{"formula": "BaIrRhO₆", "sg": "P312", "case": "uniaxial [0001] strain of +0.5%", "xc": "HSE06", "remark": "doubtful", "computed direct gap E_g,dir [eV]": 0.721}
{"formula": "MgPb₂I₆", "sg": "C2/m", "case": "uniaxial [010] strain of +1.5%", "xc": "HSE06+D3(BJ)", "computed direct gap E_g,dir [eV]": 3.258, "energy difference ΔE with respect to the unstrained lattice [meV atom⁻¹]": 0.678, "axial stress under uniaxial loading (tensile positive) [GPa]": 0.381}
{"formula": "Ga₂Te₅", "sg": "I4/m", "xc": "SCAN0", "computed direct gap E_g,dir [eV]": 2.459, "measured": "Ga2Te5 (I4/m): smallest direct gap 1.36 eV (film, optical absorption corrected for scattering)"}
{"formula": "ordered Sc₀.₇₅Ga₀.₂₅N", "sg": "Cmmm", "case": "-1.5% biaxial strain parallel to (010), zero out-of-plane strain", "xc": "N12-SX", "computed direct gap E_g,dir [eV]": 1.531}
{"formula": "Cs₂Cu₂Cl₂IBr", "sg": "Amm2", "case": "uniaxial [001] strain of +4.5%", "xc": "GLLB-SC", "computed direct gap E_g,dir [eV]": 3.816}
{"formula": "ScAl2N3", "sg": "I-4m2", "case": "at 10 GPa", "xc": "HSE06", "computed direct gap E_g,dir [eV]": 3.644}
{"formula": "Y₂MoO₆", "sg": "I4̄2m", "xc": "HSE06", "computed direct gap E_g,dir [eV]": 5.366}
{"formula": "RbIBr₂", "sg": "P6₃/mmc", "case": "using the KIBr₂ cell parameters", "xc": "HSE06", "computed direct gap E_g,dir [eV]": 3.038}
{"formula": "BiSeCl", "sg": "P6₃mc", "xc": "rVV10", "computed direct gap E_g,dir [eV]": 1.129}
{"formula": "ScIn5N6", "sg": "P-4m2", "xc": "r2SCAN", "computed direct gap E_g,dir [eV]": 0.488}
{"formula": "RbLiSnCl₆", "sg": "P312", "xc": "HSE06", "computed direct gap E_g,dir [eV]": 4.462}
{"formula": "CaHgBr2", "sg": "R-3m", "xc": "evGW0@r²SCAN", "computed direct gap E_g,dir [eV]": 6.745}